Simulation summary

r2SCAN meta-GGA run on chalcopyrite silver thiogallate [I-42d, No. 122], -1.5% (001) biaxial strain finished: average volume per atom = 21.3 Å³ per atom; vs experiment: unstrained AgGaS2 (I-42d): volume 21.30 Å³/atom (diffraction)
DFT (PBEsol) run on GaAl2N3 [P63mc, No. 186], +1% (0001) biaxial strain finished: average volume per atom = 10.9 Å³ per atom
Stillinger-Weber (force field) run on Cd2Zn2SeTe3 [P-4m2, No. 115] finished: average volume per atom = 29.5 Å³ per atom
r2SCAN meta-GGA run on barium nitride hydride (Ba2NH) [P-3m1, No. 164] finished: average volume per atom = 23.0 Å³ per atom; vs experiment: Ba2NH (R-3m): volume 23.97 Å³/atom (293 K, diffraction)
r2SCAN0 run on MgCdTe2 [Cm, No. 8] finished: average volume per atom = 34.1 Å³ per atom
MACE-MPA-0+D3(BJ) (machine-learned potential) run on BiSI [P21/m] (remark: doubtful: it relaxed to a cell whose proportions differ from the given one's by over 8%) finished: average volume per atom = 33.0 Å³ per atom; vs experiment: BiSI (Pnma): volume 29.62 Å³/atom (diffraction)
BEEF-vdW run on Li2SnGeSe4 [Cm, No. 8] finished: average volume per atom = 25.9 Å³ per atom
DFT (PBEsol) run on half-Heusler ScAuSn finished: average volume per atom = 22.1 Å³ per atom; vs experiment: volume 22.04 Å³/atom (diffraction)
SCAN+rVV10 run on GeBiTe3 [R-3, No. 148] finished: average volume per atom = 33.6 Å³ per atom
r2SCAN+D3(BJ) run on HP1-silicon disulfide finished: average volume per atom = 22.8 Å³ per atom; vs experiment: SiS2 (I-42d): volume 21.34 Å³/atom (diffraction)
DFT (PBEsol) run on Ag3SO4F [P-43m], at 4 GPa finished: average volume per atom = 13.0 Å³ per atom
PET-OMat-S (machine-learned potential) run on ScSH [P-6m2, No. 187] finished: average volume per atom = 12.5 Å³ per atom
MS-PBEl run on Cs2AgAuTiS4 [C222], at 1 GPa finished: average volume per atom = 27.9 Å³ per atom
r2SCAN meta-GGA run on Mo2CoB2 [Immm, No. 71], -0.5% (001) biaxial strain finished: average volume per atom = 10.1 Å³ per atom
rSCAN run on TaVB4 [P6/mmm, No. 191], 1:1 superlattice finished: average volume per atom = 8.5 Å³ per atom
HISS+SOC run on TaMoN2 [Pmm2] finished: average volume per atom = 10.2 Å³ per atom
HSE06 hybrid DFT run on CuAu-ordered InCuS2 [P-4m2, No. 115] finished: average volume per atom = 21.5 Å³ per atom; vs experiment: InCuS2 (I-42d): volume 21.20 Å³/atom (diffraction)
DFT-LDA run on tetragonal SrSnO3 [I4/mcm] finished: average volume per atom = 12.9 Å³ per atom; vs experiment: SrSnO3 (Pnma): volume 13.07 Å³/atom (diffraction)
HISS run on Ir2Te [P63/mmc, No. 194] finished: average volume per atom = 18.2 Å³ per atom
DFT-LDA run on BaMg2As2 [I4/mmm, No. 139] finished: average volume per atom = 24.3 Å³ per atom
HSE03 run on NbMoGe4 [C2/m, No. 12] finished: average volume per atom = 15.5 Å³ per atom
r2SCAN-L run on MgLaYAl [F-43m, No. 216] finished: average volume per atom = 26.7 Å³ per atom
r2SCAN meta-GGA run on Zr3Nb3C4 [C2, No. 5] finished: average volume per atom = 14.2 Å³ per atom
r2SCAN meta-GGA run on Zn2SnSiAs4 [I-4] finished: average volume per atom = 23.3 Å³ per atom
HSE06 hybrid DFT run on AlB2P3 [P3m1, No. 156], -0.75% [0001] uniaxial strain finished: average volume per atom = 14.2 Å³ per atom
r2SCAN+D3(BJ)-ATM run on MgCd3Se3S [R3m, No. 160] finished: average volume per atom = 26.9 Å³ per atom
r2SCAN meta-GGA run on Mn2Co3Al [Cmmm, No. 65], +0.75% (100) biaxial strain finished: average volume per atom = 11.5 Å³ per atom
r2SCAN+rVV10 run on ScClIBr [C2, No. 5] finished: average volume per atom = 32.6 Å³ per atom
r2SCAN+D3(BJ)-ATM run on LaAgOSe [P4/nmm], -2% uniaxial strain along [001] finished: average volume per atom = 19.6 Å³ per atom
HSE06 hybrid DFT run on CaAg2Sn [P4/mmm, No. 123] finished: average volume per atom = 22.8 Å³ per atom
PET-OMat-S (machine-learned potential) run on SrFe2F6 [P-31m, No. 162] (remark: doubtful: it relaxed to a cell whose proportions differ from the given one's by over 8%) finished: average volume per atom = 15.3 Å³ per atom
r2SCANh+SOC run on Mg2Zn4Se5Te [P3, No. 143] finished: average volume per atom = 24.8 Å³ per atom